DFT results

formula	space group	case	theory	remark	result	experimental value
Al5PAs4(100) surface	Imm2	t_film = 8.0 Å	GGA-PBE	-	computed band gap 1.26 eV	-
MgZn3O4	P3m1	Cu replacing Mg, substitution level 1/4	HSE06 hybrid DFT	-	computed gap between filled and empty levels 2.773 eV; net spin moment of the cell 1 μB; largest spin moment on one atom 0.780 μB	-
Zn2SSe(11-20) surface	P3m1	t_film = 7.8 Å	HSE06@PBE	-	electron affinity 3.21 eV	-
Ba6SiGeI4	Fdd2	(010) surface, 10.7 Å film	SevenNet-0 (machine-learned potential)	-	surface energy 0.16 J/m²	-
Sr2HfTiO6	I4/m	neutral Hf vacancy, 40-atom supercell, referenced to the pure elements	MACE-MPA-0 (machine-learned potential)	-	formation energy 15.66 eV	-
W2MoS4Se2	P3m1	neutral Mo-on-W antisite (site 1 of 2), cell size N_atoms = 36	PBE+D3(BJ)	-	mean outward shift of the defect site's first shell of neighbours -0.003 Å; largest shift of a host atom 0.007 Å	-
Bi2Sb2S3Te3	Cm	-	HSE06@PBE	-	computed smallest direct gap 0.384 eV	-
ZrTiO4	Pmn21	(100) surface, 7.8 Å film	GGA-PBEsol	-	ionization potential 7.37 eV	-
Ta4Nb2AsPC4	Cm	-	LAK	-	density of states within about 0.4 eV of the Fermi level 0.455 states/eV per atom	-
carbon (C)	R-3m	two-dimensional crystal, 2L	vdW-DF-C09	-	work function 4.59 eV	C (graphene, P63/mmc): work function 4.39 eV (monolayer, threshold X-PEEM)
Mn3Ir(0001) surface	P63/mmc	t_film = 8.0 Å	DFT-LDA	doubtful	density of states within about 0.2 eV of the Fermi level 1.167 states/eV per atom	-
vanadium(IV) sulfide (VS2)	P-3m1	-	PBE+D3(BJ)	-	lattice constant a 3.138 Å; lattice constant c 5.607 Å; density 3.995 g/cm³; mean distance to the nearest neighbour 2.331 Å; mean spacing of the layers 5.607 Å	a = 3.22, c = 5.75 Å
W4S3O5	-	two-dimensional crystal	r2SCAN meta-GGA	doubtful	electron affinity 3.95 eV	-
Cd5ZnS5Se	P2	As replacing S (site 2 of 3), substitution level 1/10	SevenNet-l3i5 (machine-learned potential)	-	substitution energy 1.72 eV	-
α-elemental chromium(001) surface	-	t_film = 5.6 Å	rev-vdW-DF2	doubtful	surface energy 3.88 J/m²	Cr (Im-3m): mean surface energy 2.3 J/m² (solid at melting point)
1T-NiTe2	P-3m1	(10-11) surface, 11.1 Å film	DFT-LDA	-	density of states within about 0.2 eV of the Fermi level 0.519 states/eV per atom	-